ordered ScP0.5As0.5 (11-20) [P6_3/mmc, hexagonal], d_slab = 3.8 Å by PBEsol → surface energy 1.20 J/m2
Ga2B5N6As [Cm], Cd substituting for Ga (3-fold site), 1 in 6 by BEEF-vdW (remark: doubtful) → substitution energy 2.50 eV
CuAgC8N6 [Cm] by rev-vdW-DF2 (remark: doubtful) → hole mass (harmonic mean over directions) 2.154 m_e
BaSrGeO4 [P21/m], neutral Ba interstitial, 28-atom cell, from the pure elements by PBEsol+D3 (remark: doubtful: it includes the strain energy of another functional's geometry) → formation energy 0.02 eV
Sn2GaIn6 (001) [C2/m, monoclinic], d_slab = 10.1 Å by PBEsol → surface energy 0.47 J/m2
CuPSe (001) [Pnma, orthorhombic], d_slab = 10.7 Å by r²SCAN-L (remark: doubtful: it includes the strain energy of another functional's geometry) → surface energy 0.99 J/m2
DySe, (001)-oriented film, roughly 12 Å in thickness, outermost Dy sites occupied by Y by r2SCAN (remark: doubtful: the cells may be in different spin or electronic states, so their differences needn't come from the stated change) → work function 2.40 eV
Hf2Zr2NbS10 [P-3m1], neutral S vacancy (site 3 of 5), 45-atom cell by r²SCAN+SOC → density of states within about 0.4 eV of the Fermi level 0.360 states/eV per atom
TiTe5 [Cmcm, orthorhombic], atomically thin sheet, 1L nanosheet by rVV10 → formation energy -0.19 eV/atom
InRhNbLi [F-43m, cubic] by HSE06 → volume 15.5 Å³/atom
In3PAs2 (100) [Imm2, orthorhombic], d_slab = 8.5 Å by HSE06 → computed band gap 1.67 eV; vs experiment: bulk In3PAs2 (alloy, F-43m): band gap = 0.7 eV (0 K, transmission edge and photoluminescence)
WAs2 [C2/m, monoclinic], Ta_W defect, x_Ta = 25% by r²SCAN+rVV10 → density of states within about 0.4 eV of the Fermi level 0.413 states/eV per atom
Rh5ZrP [P4/mmm, tetragonal], H_i^0 defect, simulation box of 28 atoms by PBEsol → density of states within about 0.4 eV of the Fermi level 0.666 states/eV per atom
HoAuPb [F-43m] by r2SCAN → formation energy -0.78 eV/atom
GeCr2VSe6 [R3, rhombohedral], Al_Ge defect, site fraction 1/4 by r2SCAN → density of states within about 0.4 eV of the Fermi level 0.299 states/eV per atom, spin polarisation near the Fermi level 41.85 %, net spin moment of the cell 31.02 μB, largest spin moment on one atom 3.077 μB
HgPb7Te8 [Pmmm, orthorhombic], Se_Te defect (site 1 of 5), site fraction 1/16 by HSE06 → computed widest gap near the Fermi level 0.426 eV, computed gap between filled and empty levels 0.426 eV